Calculated properties

Formula; Symmetry; System; Theory; Remark; Formation energy [eV/atom]; experiment
LuZnSn2; P4/nmm; -; PBEsol; -; -0.43; -
RbCoC4O4; I-4; -; WC; doubtful: it includes the strain energy of another functional's geometry; -0.83; -
V3Mo2Cr4; P-3m1; -; r2SCAN; -; 0.06; -
Ge2Bi2Te5; P1; ordered P1 structure with 56% unlike-atom pairs; PET-OMat-S (machine-learned potential); -; -0.12; Ge2Bi2Te5 (P-3m1): formation enthalpy -210 kJ/mol (powder, 298 K, EMF of concentration cells)
CsICl6; R-3; -; PBEsol; -; -0.77; -
WMo2Si2C5; R3m; -; PET-OMAD-S (machine-learned potential); -; 0.31; -
Pd5ZnAl2; Cmmm; -; LDA; doubtful: it includes the strain energy of another functional's geometry; -0.75; -
MnCoZn2; I4/mmm; -; HSE06; doubtful: it includes the strain energy of another functional's geometry; -0.08; -
C6F4Br2; P2_1/c; -; rVV10; -; -0.64; -
Ti2Ni3Si4; P-3m1; -; HSE06; doubtful: it includes the strain energy of another functional's geometry; -0.40; -
Hf4Si2CN; P-3m1; -; MS1; -; -0.92; -
MnPd4; P-1; -; PBEsol; -; -0.15; -
Cs2CuH4; I4/mmm; -; SevenNet-0 (machine-learned potential); doubtful: it relaxed to a cell whose proportions differ from the given one's by over 8%; -0.06; -
AuCu4Ni2; P-1; -; SCAN+rVV10; doubtful: it includes the strain energy of another functional's geometry; 0.02; -
SO2; Aea2; -; PBEsol+D3(BJ); doubtful: it includes the strain energy of another functional's geometry; -1.12; -
Nb2Ni2In; P4/mbm; -; MACE-MPA-0 (machine-learned potential); -; -0.18; -
Pt2In3; P-3m1; -; AM05; -; -0.45; -
Ca2LaAgSe4; Cmmm; -; HSE06; -; -1.82; -
Pb2Se3; R-3m; -; r²SCAN+rVV10; -; -0.36; -
Ag5Cu2Au; Amm2; -; MACE-MPA-0 (machine-learned potential); -; 0.04; -
AgCuAl; Imma; -; r2SCAN; -; -0.11; -
In5BNAs5; Cm; -; PBEsol; -; 0.02; -
Ca2WTiO6; C2/m; -; HSE06; -; -2.76; -
ZnTlGaSe2Te2; C2; -; r2SCAN; -; -0.48; -
Hf2ZrSiC4; P3m1; ordered P3m1 structure with 10% unlike-atom pairs; HSE06; -; -0.24; -
AgScSeTe; R3m; -; PBEsol; -; -0.80; -
SnGe2S4Te2; Cm; -; r2SCAN; doubtful: it includes the strain energy of another functional's geometry; -0.17; -
SrAg2S2; I4/mmm; -; RPA@r²SCAN; doubtful: it includes the strain energy of another functional's geometry; -1.00; -
TaVPt8; Cmmm; -; optB88-vdW; doubtful: it includes the strain energy of another functional's geometry; -0.34; -
FeGaAl; P4_2/mmc; -; LAK; "not the ground state; doubtful: it includes the strain energy of another functional's geometry"; -0.02; -
Li2Ba7Sn2P12O40; P-1; -; HSE06; -; -2.63; -
VTi2SiC4; P3m1; -; PBEsol; -; -0.02; -